DFT results

We ran DFT (PBEsol) on B2 LiAu and found that its cell volume per atom is 14.3 A^3/atom.
When HfZrO4 (HZO) in P-4m2 (+3% biaxial strain in the (100) plane) is calculated with MACE-MPA-0 (machine-learned potential), the strain energy per atom is 13.09 meV per atom and the mean biaxial stress (tension positive) is 5.516 GPa.
We ran DFT (PBEsol) on Sn2Au2CoIn in Immm and found that its magnetic moment is 0.16 μB/atom.
We ran DFT (PBE) on Cs3TiF7 in P4/mbm (+2.4% biaxial strain in the (001) plane) (remark: doubtful) and found that its hole conductivity effective mass (directional harmonic mean) is 3.352 m_0.
We ran PET-MAD-S 1.6+D3(BJ) (machine-learned potential) on Al4TeSe2S in R3m and found that its arithmetic mean of the Voigt and Reuss shear moduli is 17.79 GPa, its VRH-averaged elastic modulus E is 44.31 GPa, its elastic stiffness constant C11 is 92.62 GPa, its elastic stiffness constant C12 is 24.20 GPa, its elastic stiffness constant C13 is 10.02 GPa and its elastic stiffness constant C33 is 30.20 GPa.
When MnP2FeO6 in R3 (-1.5% biaxial strain in the (0001) plane) is calculated with DFT (r2SCAN), the magnetic moment is 0.10 μB/atom.
When Mg3Sb2 in P-3m1 is calculated with DFT (r2SCAN), the ρ is 4.014 g/cm^3, the mean nearest-neighbour distance is 2.879 Å, the unit-cell parameter a is 4.568 Å, the length of lattice vector c is 7.244 Å and the average Sb-site bond length (7 nearest neighbors) is 2.962 Å. Experimentally, it has a density of 4.088 g/cm³ (α) and a = 4.562, c = 7.229 Å (trigonal, CaAl2Si2-type, 299.45 K, synchrotron powder XRD).
When Cd13Fe in C2/m is calculated with PET-OMat-S (machine-learned potential), the cell volume per atom is 21.8 A^3/atom.
When In3GaO6 in R3 is calculated with DFT (PBEsol) (remark: without LO-TO splitting), the highest Γ-point phonon frequency is 608 cm⁻¹.
We ran DFT (PBE) on Ta2CSi in R-3m and found that its ΔE_f is -0.39 eV/atom.
When AlCuTa2 in Pmmm is calculated with DFT (r2SCAN), the ΔE_f is -0.09 eV/atom.
We ran DFT (PBEsol) on C14 Mn2Ti and found that its unit-cell parameter a is 4.674 Å, its length of lattice vector c is 7.715 Å, its ρ is 7.177 g/cm^3, its mean nearest-neighbour distance is 2.441 Å, its d_min(Ti–first shell) is 2.742 Å and its first-shell Ti bond distance (max.) is 2.889 Å. Experiment gives Mn2Ti (P63/mmc) a = 4.825, c = 7.917 Å (C14).
We ran PET-OMat-S (machine-learned potential) on RuSiS4 in Cmmm and found that its lowest Γ-point phonon frequency excluding acoustic modes (imaginary reported as negative) is 111.4 cm⁻¹.
We ran TASK on TiZrSrBaO6 in Pmm2 and found that its average electron effective mass is 0.78 m_0.
When Al3NiTi2 in P6_3/mmc is calculated with DFT (PBE), the unit-cell parameter a is 5.134 Å and the length of lattice vector c is 7.843 Å.
When InGa3Se4 in P3m1 is calculated with PBE+D3, the average electron effective mass is 0.09 m_0.
We ran GFN1-xTB (tight binding) on Si2C3 in I-4m2 (+1.2% uniaxial strain along [001]) and found that its cell volume per atom is 10.1 A^3/atom.
We ran DFT (PBEsol) on GaAl5Y2N8 in P4/mmm and found that its ΔE_f is -1.03 eV/atom.
We ran DFT (PBE) on Fe4CoPtNi2 in P4mm and found that its DOS near E_F (about ±0.2 eV) is 1.126 states/eV per atom, its electron spin polarization in an energy window around E_F is -74.71 % and its highest spin moment of any atom is 2.881 μB.
We ran HSE06@PBE on CdMgS2 in P3m1 (on the lattice of MgCdSe2) and found that its computed bandgap is 2.37 eV.
When Al2GaAs3 in P3m1 (on the lattice of GaAl2P3) is calculated with HSE06@PBE, the computed bandgap is 1.84 eV.
We ran MACE-MPA-0 (machine-learned potential) on MnHf3NbTa in R3m (remark: without LO-TO splitting) and found that its highest Γ-point phonon frequency is 262 cm⁻¹.
When Ca2Fe2PbO7 in Cmc21 is calculated with PBE+U, the ΔE_f is -2.14 eV/atom.
We ran DFT (PBE) on YIn2GaO6 in R3 and found that its cell volume per atom is 12.7 A^3/atom.